[PBEsol+D3] ZnN₂F₂ in C2/m, No. 12, pressurized to 0.5 GPa: atomic volume = 12.9 Å³/atom
[rVV10] BaBi2O4 in C2/m, -1.2% biaxial strain in the (100) plane: atomic volume = 19.3 Å³/atom
[r2SCAN] ScInN2 in R-3m, -1.5% biaxial strain in the (0001) plane: atomic volume = 11.8 Å³/atom
[Stillinger-Weber (force field)] ordered HgS₀.₂₅Se₀.₂₅Te₀.₅ in R3m, No. 160: atomic volume = 29.9 Å³/atom
[HSE06] Sc₄IrAu intermetallic in P4/mmm, No. 123: atomic volume = 20.6 Å³/atom
[TM] gallium aluminum oxide GaAlO₃ in R-3, No. 148: atomic volume = 9.2 Å³/atom
[r2SCAN+D4] ordered Rb₀.₇₅K₀.₂₅I in Cmmm, No. 65: atomic volume = 48.4 Å³/atom
[r2SCAN] yttrium nickel antimonide YNiSb in P6₃/mmc, No. 194: atomic volume = 21.1 Å³/atom [experiment: YNiSb (F-43m): volume = 20.96 Å³/atom (diffraction)]